Computed values

Within PBEsol+D3(BJ), a (110) slab of orthorhombic tridymite (O<sub>2</sub>Si) in No. 20 (d<sub>slab</sub> = 4.4 Å) is found to have a valence band maximum below the vacuum level of 8.40 eV. In experiments on O2Si (amorphous), the ionisation energy is 9.4 eV.
ordered Cs<sub>0.5</sub>Rb<sub>0.5</sub>Cl<sub>0.5</sub>I<sub>0.5</sub> (11-20) in No. 160 (d<sub>slab</sub> = 10.2 Å) was studied in LAK, where its valence band maximum below the vacuum level equals 5.43 eV.
tetragonal AgGaS<sub>2</sub> (110) (d<sub>slab</sub> = 18.0 Å) was studied in r2SCAN, where its valence band maximum below the vacuum level equals 6.17 eV.
A 2D sheet of GeP in No. 12 (1-layer-thick film) was studied in PBE+D3(BJ), where its valence band maximum below the vacuum level equals 5.61 eV.
The (001) surface of rock-salt RbF in Fm-3m (17.2 Å film) was studied in HSE06, where its valence band maximum below the vacuum level equals 7.07 eV.
ordered In<sub>0.4</sub>Ga<sub>0.2</sub>Al<sub>0.4</sub>Sb (100) in No. 44 (d<sub>slab</sub> = 9.1 Å) was studied in PBE, where its valence band maximum below the vacuum level equals 4.70 eV.
The (010) surface of YScN2 in C2/m (6.6 Å film) was studied in PBEsol, where its valence band maximum below the vacuum level equals 3.06 eV.
The (010) surface of Sb4SeTe5 in C2/m (4.2 Å film) was studied in HSE06, where its valence band maximum below the vacuum level equals 5.30 eV.
Within PBEsol, a (10-10) film of ZnSe (about 10 Å thick, with S for the outermost Se) is found to have a valence band maximum below the vacuum level of 5.86 eV.
Within LDA, GeTe (001) in No. 62 (d<sub>slab</sub> = 6.4 Å) is found to have a valence band maximum below the vacuum level of 4.99 eV.
ordered In<sub>0.5</sub>Al<sub>0.5</sub>N (11-20) in No. 160 (d<sub>slab</sub> = 6.7 Å) was studied in PBEsol+D3, where its valence band maximum below the vacuum level equals 5.25 eV.
Within PBEsol, the (100) surface of Cd2Sn3O8 in C2/m (10.6 Å film) is found to have a valence band maximum below the vacuum level of 6.34 eV.
chalcopyrite InLiSe<sub>2</sub> (110) in No. 122 (d<sub>slab</sub> = 4.2 Å) was studied in HSE06@PBE, where its valence band maximum below the vacuum level equals 6.52 eV.
ordered GaP<sub>0.4</sub>As<sub>0.6</sub> (11-20) in No. 160 (d<sub>slab</sub> = 6.0 Å) was studied in PBE, where its valence band maximum below the vacuum level equals 5.16 eV.
Within r2SCAN, a 2D sheet of AgI<sub>4</sub>In in No. 10 (1-layer-thick film) is found to have a valence band maximum below the vacuum level of 5.81 eV.
Within LDA, ordered GaP<sub>0.25</sub>As<sub>0.75</sub> (010) in No. 8 (d<sub>slab</sub> = 6.0 Å) is found to have a valence band maximum below the vacuum level of 5.27 eV.
Within PBEsol, the (010) surface of InGa3P2As2 in Cm (4.0 Å film) is found to have a valence band maximum below the vacuum level of 5.35 eV.
A (110) slab of cubic diamond (C) (7.5 Å slab, dangling bonds saturated with H) was studied in PBEsol, where its valence band maximum below the vacuum level equals 3.19 eV.
BrCaPSr (110) in No. 123 (d<sub>slab</sub> = 6.1 Å) was studied in HSE06, where its valence band maximum below the vacuum level equals 3.93 eV.
Within PBE, ordered Ga<sub>0.5</sub>Al<sub>0.5</sub>P<sub>0.5</sub>Sb<sub>0.5</sub> (11-20) in No. 160 (d<sub>slab</sub> = 4.1 Å) is found to have a valence band maximum below the vacuum level of 5.34 eV.
monoclinic Ga<sub>2</sub>O<sub>3</sub> (100) (d<sub>slab</sub> = 11.9 Å) was studied in WC, where its valence band maximum below the vacuum level equals 7.25 eV.
The (10-10) surface of YF3 in P-3m1 (6.8 Å film) was studied in PBE0@PBE, where its valence band maximum below the vacuum level equals 11.13 eV.
Within PBEsol+D3, γ-Br<sub>3</sub>CsPb (010) (d<sub>slab</sub> = 9.3 Å) is found to have a valence band maximum below the vacuum level of 5.81 eV. Experimentally, Br3CsPb (orthorhombic perovskite, Pnma) has an ionisation energy of 6.53 eV (film, UPS with fitted band onset).
Ag<sub>3</sub>P<sub>7</sub>Sn (010) in No. 11 (d<sub>slab</sub> = 16.5 Å) was studied in HSE06@PBE, where its valence band maximum below the vacuum level equals 5.46 eV.
Within optB86b-vdW, the (010) surface of K4HfCS6 in Imm2 (17.0 Å film) is found to have a valence band maximum below the vacuum level of 4.69 eV.
ordered Hf<sub>0.5</sub>Zr<sub>0.5</sub>O<sub>2</sub> (110) in No. 88 (d<sub>slab</sub> = 3.6 Å) was studied in PBEsol, where its valence band maximum below the vacuum level equals 6.13 eV.
Within HSE06, a 2D sheet of HfSSe (remark: doubtful) is found to have a valence band maximum below the vacuum level of 7.10 eV.
Within PBE, AlO<sub>3</sub>Y (11-20) in No. 156 (d<sub>slab</sub> = 8.3 Å) is found to have a valence band maximum below the vacuum level of 4.16 eV.
CdIn<sub>2</sub>Se<sub>4</sub> (101) in No. 121 (d<sub>slab</sub> = 10.6 Å) was studied in revTPSS, where its valence band maximum below the vacuum level equals 5.87 eV.
Within PBE, ordered Sn<sub>0.25</sub>Si<sub>0.25</sub>Ge<sub>0.5</sub> (11-20) in No. 160 (6.3 Å slab, dangling bonds saturated with H) is found to have a valence band maximum below the vacuum level of 4.74 eV.
zinc-blende TeZn (110) (d<sub>slab</sub> = 6.4 Å) was studied in HSE06@PBE, where its valence band maximum below the vacuum level equals 5.62 eV. Experiment gives the (110) surface of TeZn (F-43m) an ionisation energy of 5.76 eV ((110) face).
The (110) surface of chalcopyrite CuInSe2 in I-42d (4.1 Å film) was studied in PBE, where its valence band maximum below the vacuum level equals 5.27 eV. In the lab, CuInSe2 (I-42d) shows an ionisation energy of 5.65 eV (single crystal, (011) face, photoelectron spectroscopy).